{"formula": "ScPtCuZn", "sg": "#216", "xc": "DFT-HSE06", "V/N [Å3/atom]": 15.6}
{"formula": "Ir2Si", "sg": "#189", "xc": "PET-OMat-S (machine-learned potential)", "V/N [Å3/atom]": 14.3}
{"formula": "pyrite-type PbO2", "xc": "DFT (LDA)", "V/N [Å3/atom]": 12.8, "experiment": "PbO2 (P42/mnm): volume = 13.87 Å³/atom (diffraction)"}
{"formula": "ScV3Ru4", "sg": "#123", "xc": "MACE-MPA-0 (machine-learned potential)", "V/N [Å3/atom]": 14.2}
{"formula": "AgInSe2", "sg": "#12", "xc": "DFT-PBEsol", "V/N [Å3/atom]": 27.2, "experiment": "AgInSe2 (I-42d): volume = 27.27 Å³/atom (diffraction)"}
{"formula": "Li2NaTa3O9", "sg": "#164", "xc": "r²SCAN+D3(BJ)-ATM", "V/N [Å3/atom]": 12.2}
{"formula": "ZrTa2C2", "sg": "Immm", "xc": "DFT-HSE06", "V/N [Å3/atom]": 13.8}
{"formula": "GeSSe", "sg": "#14", "xc": "DFT (LDA)", "V/N [Å3/atom]": 24.0}